Simulation summary

Compound & Space group & Functional & Remark & Result & experimental value \\
\hline
Ta & Im-3m & DFT (PBE) & - & Poisson's ratio (Hill average) 0.344; longitudinal speed of sound in a polycrystal 4.177 km/s; transverse speed of sound in a polycrystal 2.035 km/s; elastic Debye temperature 258.4 K & Poisson's ratio 0.342 (bcc, 298 K), longitudinal speed of sound 4.113 km/s (298 K, quasi-isotropic), transverse speed of sound 2.066 km/s (cubic, 0 K), Debye temperature 245 K (representative value) \\
B2 LaZn & - & DFT (PBE) & - & Poisson's ratio (Hill average) 0.273; longitudinal speed of sound in a polycrystal 3.545 km/s; transverse speed of sound in a polycrystal 1.982 km/s; elastic Debye temperature 219.8 K & - \\
Au & Fm-3m & optB88-vdW & - & Poisson's ratio (Hill average) 0.439; longitudinal speed of sound in a polycrystal 3.059 km/s; transverse speed of sound in a polycrystal 1.008 km/s; elastic Debye temperature 130.3 K & Poisson's ratio 0.44 (293 K), longitudinal speed of sound 3.24 km/s (approximate), transverse speed of sound 1.2 km/s (polycrystal, 295 K), Debye temperature 170 K (approximate) \\
Pt & Fm-3m & DFT (r2SCAN) & - & Poisson's ratio (Hill average) 0.408; longitudinal speed of sound in a polycrystal 4.041 km/s; transverse speed of sound in a polycrystal 1.592 km/s; elastic Debye temperature 216.2 K & Poisson's ratio 0.38 (fcc), longitudinal speed of sound 3.96 km/s (298 K), transverse speed of sound 1.747 km/s (cubic, 0 K), Debye temperature 230 K (moderate-temperature value) \\
Zn2Ni2TiSiO8 & Imm2 & DFT (PBEsol) & - & Poisson's ratio (Hill average) 0.349; longitudinal speed of sound in a polycrystal 7.264 km/s; transverse speed of sound in a polycrystal 3.494 km/s; elastic Debye temperature 544.4 K & - \\
Ba6N2BiSb & P-6m2 & DFT (PBE) & doubtful & Poisson's ratio (Hill average) 0.324 & - \\
FePt2Ni & Pmmm & DFT (PBEsol) & - & Poisson's ratio (Hill average) 0.309; longitudinal speed of sound in a polycrystal 4.876 km/s; transverse speed of sound in a polycrystal 2.566 km/s; elastic Debye temperature 362.2 K & - \\
Li & Fm-3m & DFT (r2SCAN) & - & Poisson's ratio (Hill average) 0.319 & Li (bcc, Im-3m): Poisson's ratio 0.359 \\
Mg2AgLa & Fm-3m & PET-OMAD-S (machine-learned potential) & - & Poisson's ratio (Hill average) 0.423; longitudinal speed of sound in a polycrystal 3.171 km/s; transverse speed of sound in a polycrystal 1.159 km/s; elastic Debye temperature 136.6 K & - \\
Nb3Au & Pm-3n & r²SCAN+rVV10 & - & Poisson's ratio (Hill average) 0.345; longitudinal speed of sound in a polycrystal 5.126 km/s; transverse speed of sound in a polycrystal 2.494 km/s; elastic Debye temperature 319.2 K & Debye temperature 253 K (by calorimetry) \\
rock salt ZrN & Fm-3m & DFT (LDA) & - & Poisson's ratio (Hill average) 0.253; longitudinal speed of sound in a polycrystal 8.217 km/s; transverse speed of sound in a polycrystal 4.724 km/s; elastic Debye temperature 688.8 K & Poisson's ratio 0.25, Debye temperature 515 K (B1, calorimetric, computed per mole of metal atoms only, low-temperature specific heat) \\
InW3 & Fm-3m & DFT (PBE) & - & Poisson's ratio (Hill average) 0.399 & - \\
B1 HfN & - & DFT (PBE) & - & Poisson's ratio (Hill average) 0.258; longitudinal speed of sound in a polycrystal 5.896 km/s; transverse speed of sound in a polycrystal 3.365 km/s; elastic Debye temperature 493.1 K & Poisson's ratio 0.25 (cubic), Debye temperature 421 K (B1, calorimetric, computed per mole of metal atoms, not per mole of all atoms, low-temperature specific heat) \\
alpha-Ge & - & DFT (PBEsol) & - & Poisson's ratio (Hill average) 0.213; longitudinal speed of sound in a polycrystal 5.008 km/s; transverse speed of sound in a polycrystal 3.026 km/s; elastic Debye temperature 351.2 K & Poisson's ratio 0.207 (isotropic average of measured elastic constants), longitudinal speed of sound 5.41 km/s, transverse speed of sound 3.26 km/s, Debye temperature 374 K \\
Ru2CoNi & Pmmm & DFT (PBEsol) & - & Poisson's ratio (Hill average) 0.279; longitudinal speed of sound in a polycrystal 6.638 km/s; transverse speed of sound in a polycrystal 3.676 km/s; elastic Debye temperature 534.9 K & - \\
Ga3Te4 & Fd-3m & DFT (PBE) & - & Poisson's ratio (Hill average) 0.378 & - \\
NaTh3 & Pm-3m & DFT (PBEsol) & - & Poisson's ratio (Hill average) 0.296; longitudinal speed of sound in a polycrystal 2.836 km/s; transverse speed of sound in a polycrystal 1.527 km/s; elastic Debye temperature 162.9 K & - \\
zinc-blende CdSe & F-43m & DFT (PBEsol) & - & Poisson's ratio (Hill average) 0.365; longitudinal speed of sound in a polycrystal 3.611 km/s; transverse speed of sound in a polycrystal 1.666 km/s; elastic Debye temperature 183.5 K & CdSe (P63mc): Poisson's ratio 0.37, longitudinal speed of sound 3.86 km/s (single crystal, 300 K, piezoelectrically active mode), Debye temperature 181 K; CdSe (hexagonal, class 6mm, P63mc): transverse speed of sound 1.54 km/s (piezoelectrically stiffened shear mode v4D) \\
A15 Mo3Al & Pm-3n & DFT (LDA) & - & Poisson's ratio (Hill average) 0.274; longitudinal speed of sound in a polycrystal 6.909 km/s; transverse speed of sound in a polycrystal 3.852 km/s; elastic Debye temperature 520.9 K & - \\
Fe & Fm-3m & DFT (LDA) & doubtful & Poisson's ratio (Hill average) 0.257; longitudinal speed of sound in a polycrystal 7.957 km/s; transverse speed of sound in a polycrystal 4.552 km/s; elastic Debye temperature 708.0 K & Fe (Im-3m): Poisson's ratio 0.293 (293 K), longitudinal speed of sound 5.9 km/s (isotropic material), transverse speed of sound 3.24 km/s (polycrystal, 295 K), Debye temperature 477 K (0 K, from elastic constants) \\
Nb3Bi & Pm-3n & DFT (r2SCAN) & - & Poisson's ratio (Hill average) 0.318; longitudinal speed of sound in a polycrystal 4.971 km/s; transverse speed of sound in a polycrystal 2.567 km/s; elastic Debye temperature 319.7 K & - \\
Cu3AgO2 & R-3m & DFT (PBE) & doubtful & Poisson's ratio (Hill average) 0.437; longitudinal speed of sound in a polycrystal 3.679 km/s & - \\
fcc Cu & - & DFT (PBEsol) & - & Poisson's ratio (Hill average) 0.341; longitudinal speed of sound in a polycrystal 5.128 km/s; transverse speed of sound in a polycrystal 2.522 km/s; elastic Debye temperature 375.1 K & Poisson's ratio 0.34 (fcc, 298 K), longitudinal speed of sound 4.62 km/s (ultrasonic), transverse speed of sound 2.325 km/s (polycrystal, 295 K), Debye temperature 345 K (approximate) \\
rock salt ZrC & - & r²SCAN+D3(BJ)-ATM & - & Poisson's ratio (Hill average) 0.202; longitudinal speed of sound in a polycrystal 8.419 km/s; transverse speed of sound in a polycrystal 5.146 km/s; elastic Debye temperature 719.8 K & Poisson's ratio 0.2, longitudinal speed of sound 8.24 km/s (298 K), Debye temperature 617 K (NaCl type, 298 K, diffraction, X-ray Debye-Waller factors) \\